TiNbSi4 in F222 / PBE / formation energy -0.56 eV/atom
YBr in P-3m1, lanthanum atom occupying an yttrium lattice site, 25% La / rVV10 / density of states within about 0.4 eV of the Fermi level 1.020 states/eV per atom
Fe2Co3Ni3 in P4mm / SevenNet-0 (machine-learned potential) / bulk modulus 153 GPa
Ta2Co in I4/mcm / MACE-MPA-0 (machine-learned potential) / volume 15.6 Å³/atom [experimental value: volume 15.49 Å³/atom (diffraction)]
Ga2PSb in R3m, neutral Sb-on-P antisite, 28-atom cell / LDA / density of states within about 0.4 eV of the Fermi level 0.049 states/eV per atom
boron subarsenide (B6As) / PBEsol / calculated band gap 2.62 eV [experimental value: band gap 3.47 eV (0 K, photoluminescence at 8-294 K)]
ordered In0.2Ga0.8As0.8Sb0.2 in R3m, (11-20) facet, 4.1 Å film / r2SCAN / electron affinity 3.64 eV
YAl2 in Fd-3m, Lu substituting for Y, 1 in 8 / r2SCAN / lattice constant a 7.836 Å / mean distance from the doped site to its 16 nearest neighbours 3.274 Å / change in volume per atom -0.694 %
In3Al3Se4Te2, sheet / PBE+SOC (remark: doubtful) / electron affinity 3.53 eV
YScAl2N4 in P2/m, silicon atom occupying an aluminum lattice site (site 1 of 2), 1 in 8 / PET-OMat-S+D3(BJ) (machine-learned potential) / substitution energy 1.91 eV
PdNb2S6, two-dimensional structure / PET-OMat-S (machine-learned potential) / formation energy -0.81 eV/atom
rocksalt SrTe, zinc atom occupying a strontium lattice site, 1 in 16 / PET-MAD-S 1.6 (machine-learned potential) / substitution energy 4.21 eV